MnPd₂PtO₆ in #65 by hybrid DFT (HSE06) => net moment 0.50 μB/atom
ZrV₂S₅Se in #8 by hybrid DFT (HSE06) => net moment 0.24 μB/atom
Mn2NiSn in F-43m by LDA (VWN) (remark: not the ground state) => net moment 1.65 μB/atom; vs expt.: Mn2NiSn (alloy, Fm-3m): saturation moment per atom 0.7 μB (3 K, SQUID M(H) extrapolated from 7 T to zero field)
IrWO4 in I41md by DFT (r2SCAN) (remark: doubtful) => net moment 0.17 μB/atom
hexagonal Mn₃Ge in #194, (0001)-plane biaxial strain: +0.8% by r²SCAN+rVV10 => net moment 2.65 μB/atom; vs expt.: unstrained Mn3Ge (D0_22, I4/mmm): saturation moment per atom 0.23 μB (298 K, composition Mn3.4Ge)
VMoSe₄ in #187 by hybrid DFT (HSE06) => net moment 0.17 μB/atom
Mn₂CoGa in #216, +2.4% (111) biaxial strain, out-of-plane dimension fixed by WC => net moment 1.85 μB/atom; vs expt.: Mn2CoGa (F-43m): net moment 0.512 μB/atom (at 2 K, by magnetometry, on a single crystal)
MnO in R3m, on the lattice of CoO by PBEsol+SOC => net moment 0.00 μB/atom
MnFeSe₂ in #115, with the lattice vectors of MnFeS₂ by N12-SX (remark: doubtful) => net moment 0.25 μB/atom
TiCoGe in P-62m, -2.4% uniaxial strain along [11-20] by r²SCAN+rVV10 => net moment 0.16 μB/atom
PtNi₂Zn in #119 by DFT (r2SCAN) => net moment 0.38 μB/atom
K₂VCl₃F in #71 by optB88-vdW (remark: not the ground state) => net moment 0.43 μB/atom
Sm6IrO12 in R-3, on the lattice of La6IrO12 by DFT-PBEsol => net moment 1.70 μB/atom
Fe5SiAs in P4/mmm, -2% biaxial strain in the (001) plane by DFT (LDA) => net moment 1.18 μB/atom
MgPd₃Ni₂ in #164 by WC => net moment 0.24 μB/atom
Ca₂ScRuO₆ in #225 by mBEEF (remark: not the ground state) => net moment 0.30 μB/atom